First-principles data

Within HSE06 hybrid DFT, the (110) surface of zinc-blende AlP in F-43m (11.6 Å film) is found to have a valence band maximum below the vacuum level of 6.27 eV. The (110) surface of MgO in Fm-3m (4.5 Å film) was studied in GGA-PBEsol, where its valence band maximum below the vacuum level equals 4.48 eV. Experiment gives MgO (Fm-3m) an ionisation energy of 6.7 eV (MIES). A 2D slab of gallium(II) sulfide (GaS) in P6_3mc (3 layers thick) was studied in MS2, where its valence band maximum below the vacuum level equals 5.96 eV. Experimentally, GaS (P63/mmc) has an ionisation energy of 6.5 eV. a (001)-oriented B1 yttrium nitride surface (slab thickness = 9.7 Å) was studied in HSE06@PBE, where its valence band maximum below the vacuum level equals 3.89 eV. The (100) surface of SiO2 in I41/amd (7.0 Å film) was studied in PBE+D3, where its valence band maximum below the vacuum level equals 7.11 eV. Experiment gives SiO2 (amorphous) an ionisation energy of 9.4 eV. a (10-10)-oriented wurtzite zinc oxide surface in P6_3mc (slab thickness = 11.2 Å) was studied in HSE06@PBE, where its valence band maximum below the vacuum level equals 7.34 eV. Experiment gives it an ionisation energy of 7.82 eV ((10-10) face). Within GGA-PBEsol, a (11-20)-oriented ScAlN2 surface in R-3m (slab thickness = 7.6 Å) is found to have a valence band maximum below the vacuum level of 3.71 eV. a (001)-oriented CdSb4 surface in P2_1/c (slab thickness = 13.6 Å) was studied in RPBE, where its valence band maximum below the vacuum level equals 4.40 eV. A 2D slab of BaCa3Bi4S8F4 was studied in GGA-PBE (remark: doubtful), where its valence band maximum below the vacuum level equals 5.20 eV. Within optB86b-vdW, a 2D slab of CdI2-type hafnium disulfide (5 layers thick) is found to have a valence band maximum below the vacuum level of 6.39 eV. a (010)-oriented Ga4PAs3 surface in Cm (slab thickness = 4.0 Å) was studied in GGA-PBE, where its valence band maximum below the vacuum level equals 5.30 eV. The (11-20) surface plane of yttrium orthoaluminate (YAlO3) in R-3c (slab thickness = 5.3 Å) was studied in GGA-PBE, where its valence band maximum below the vacuum level equals 6.23 eV. Within rev-vdW-DF2, a (001)-oriented InTaS2Se2 surface in P2_1/c (slab thickness = 12.7 Å) is found to have a valence band maximum below the vacuum level of 5.93 eV. a (11-20)-oriented Ga4AlP5 surface in R3m (slab thickness = 5.7 Å) was studied in DFT-LDA, where its valence band maximum below the vacuum level equals 5.61 eV. A sheet of BiSbTe3 in Cm (2 layers) was studied in PBE+D3(BJ), where its valence band maximum below the vacuum level equals 4.79 eV. Within HSE03, a (10-10)-oriented WZ aluminum arsenide surface (slab thickness = 7.0 Å) is found to have a valence band maximum below the vacuum level of 5.73 eV. Experiment gives AlAs (F-43m) an ionisation energy of 6 eV. A (110) slab of indium antimonide (InSb) (thickness ≈ 9 Å, P substituted for the outermost Sb) was studied in GGA-PBE, where its valence band maximum below the vacuum level equals 4.87 eV. a (11-20)-oriented Cd2SeTe surface in P3m1 (slab thickness = 13.3 Å) was studied in GGA-PBE, where its valence band maximum below the vacuum level equals 5.36 eV. Within PBE+D3, a (11-20)-oriented Ga3Al2P2As3 surface in R3m (slab thickness = 6.0 Å) is found to have a valence band maximum below the vacuum level of 5.36 eV. a (11-20)-oriented In2AlSb3 surface in P3m1 (slab thickness = 6.7 Å) was studied in GGA-PBE, where its valence band maximum below the vacuum level equals 4.63 eV. Within GGA-PBE, the (101) surface of KInTe2 in I4/mcm (5.7 Å film) is found to have a valence band maximum below the vacuum level of 4.51 eV. a (11-20)-oriented InVC2 surface in R3m (slab thickness = 10.2 Å) was studied in rSCAN, where its valence band maximum below the vacuum level equals 4.28 eV. Within optB88-vdW, a (010)-oriented SnSi3 surface in Fmm2 (d_slab = 4.8 Å, hydrogen termination) is found to have a valence band maximum below the vacuum level of 5.15 eV. Within DFT-LDA, the (100) surface of GaScO3 in C2/m (12.7 Å film) is found to have a valence band maximum below the vacuum level of 6.85 eV. The (111) surface of antifluorite Li2Se in Fm-3m (10.3 Å film) was studied in SCAN, where its valence band maximum below the vacuum level equals 4.81 eV. a (11-20)-oriented Sn2CGe surface in R3m (slab thickness = 7.7 Å) was studied in DFT-LDA, where its valence band maximum below the vacuum level equals 4.45 eV. a (010)-oriented GeSi2N4 surface in P2_1/m (slab thickness = 7.4 Å) was studied in rev-vdW-DF2, where its valence band maximum below the vacuum level equals 6.05 eV. Within GGA-PBEsol, a 2D slab of tungsten ditelluride (WTe2) is found to have a valence band maximum below the vacuum level of 4.75 eV. A sheet of InGaO2 was studied in r2SCAN+D3(BJ) (remark: doubtful), where its valence band maximum below the vacuum level equals 7.69 eV. Within HSEsol, neutral antisite Ga on the Se sublattice (Ga_Se) in a sheet of gallium selenide (GaSe) (36-atom supercell) (remark: doubtful) is found to have a valence band maximum below the vacuum level of 5.12 eV. The (100) surface plane of magnesium tantalate (MgTa2O6) in P4_2/mnm (slab thickness = 9.5 Å) was studied in revTPSS, where its valence band maximum below the vacuum level equals 8.07 eV. a (110)-oriented zinc-blende indium phosphide surface in F-43m (slab thickness = 10.5 Å) was studied in r2SCAN meta-GGA, where its valence band maximum below the vacuum level equals 5.42 eV. Experiment gives it an ionisation energy of 5.85 eV ((110) face, photoemission).